Calculated properties

VTiSi2 (Cmmm), Hf substituting for V, 1 in 8 by DFT (PBEsol) → DOS near EF (about ±0.4 eV) 0.708 states/eV per atom
ThCr2Si2-type Ir₂LaSi₂(1 0 0) surface, 6.2 Å film by DFT (PBEsol) → theoretical band gap Eg 0.00 eV; vs experimental value: bulk Ir2LaSi2 (P4/nmm): band gap = 0 eV (a metal, no gap)
ZrSiC₂(112̄0) surface (R3m), 9.9 Å film by rSCAN (remark: doubtful: it includes the strain energy of another functional's geometry) → E_surf 1.25 J m⁻²
FeCSe₃ (R3̄c), substitutional antimony impurity at the carbon site (Sb_C), 1 in 6 by DFT (PBEsol) → lattice parameter a 5.812 angstrom, c 17.26 angstrom, ⟨d⟩ from the doped site to its 3 NNs 2.577 angstrom, relative change in volume per atom 5.021 %